| crystal | symmetry | case | functional | remark | result | observed |
|---|---|---|---|---|---|---|
| CdHgSSe | P3m1 | - | Stillinger-Weber (force field) | - | volume 26 Å³/atom | - |
| ordered MoSe0.25Te1.75 | Pm, No. 6 | - | DFT (LDA) | - | density of states within about 0.4 eV of the Fermi level 0.367 states/eV per atom | - |
| Ti2La3N3O4 | I-4m2, No. 119 | -3% biaxial strain in the (001) plane | CHGNet 0.3.0 (machine-learned potential) | - | energy relative to the unstrained cell 18.06 meV/atom; mean in-plane stress, positive in tension -7.188 GPa | - |
| Cd3MnTe4 | Pmm2 | - | DFT-PBE | - | largest spin moment on one atom 4.095 μB | - |
| Ru4CSi3 | R3 | - | DFT-PBEsol | - | density 8.416 g/cm³; mean distance to the nearest neighbour 2.191 Å; lattice constant a 6.714 Å; lattice constant c 7.589 Å; mean distance from the C site to its 13 nearest neighbours 2.673 Å | - |
| intermetallic Sr4PdPb | Pmn21, No. 31 | - | DFT-PBE | - | lattice constant a 5.344 Å; lattice constant b 8.324 Å; lattice constant c 10.06 Å; density 4.931 g/cm³; mean distance to the nearest neighbour 3.250 Å; shortest distance from Pb to its first shell of neighbours 3.407 Å | - |
| zirconium chloride ZrCl4 | P2/c, No. 13 | -4.5% uniaxial strain along [010], other dimensions held | DFT (r2SCAN) | - | mean electron mass 2.76 m_e | - |
| Bi2Se2Te | - | sheet, -1.5% biaxial strain in its plane | DFT-PBE | - | energy relative to the unstrained cell 3.832 meV/atom; mean in-plane stress, positive in tension -1.194 N/m | - |
| ordered PdGe0.25Si0.75 | Pm, No. 6 | - | DFT-PBE | - | density of states within about 0.2 eV of the Fermi level 0.280 states/eV per atom | - |
| alpha-V2O5 | Pmmn | - | r²SCAN+D3(BJ)-ATM | without LO-TO splitting | top optical phonon 1048 cm-1 | highest zone-centre phonon = 992 cm⁻¹ (Raman spectroscopy) |
| magnesium tin aluminum oxide MgSnAl4O8 | F-43m, No. 216 | - | SevenNet-l3i5 (machine-learned potential) | - | shear modulus (Hill average) 29.95 GPa; Young's modulus (Hill average) 84.74 GPa; elastic constant C11 219.3 GPa; elastic constant C12 139.4 GPa; elastic constant C44 24.67 GPa; Poisson's ratio (Hill average) 0.415 | - |
| iron bromide FeBr2 | - | 2D sheet, +3% biaxial strain in its plane | DFT-PBEsol | - | net moment 1.3 μB/atom | - |
| tungsten molybdenum tin sulfide W2MoSnS8 | P-6m2, No. 187 | - | PBE+D3(BJ) | - | energy of formation -0.7 eV/atom | - |
| rock-salt InN | Fm-3m | - | r²SCAN+rVV10 | - | energy relative to the wurtzite structure 138.6 meV/atom | - |
| MgSrOS | R3m, No. 160 | - | MACE-MPA-0 (machine-learned potential) | - | elastic constant C11 -7.09 GPa; elastic constant C12 160.8 GPa; elastic constant C13 43.37 GPa; elastic constant C33 138.2 GPa; elastic constant C44 13.57 GPa | - |
| intermetallic Au5CoSn6 | P-3m1, No. 164 | - | DFT-PBE | - | volume 22 Å³/atom | - |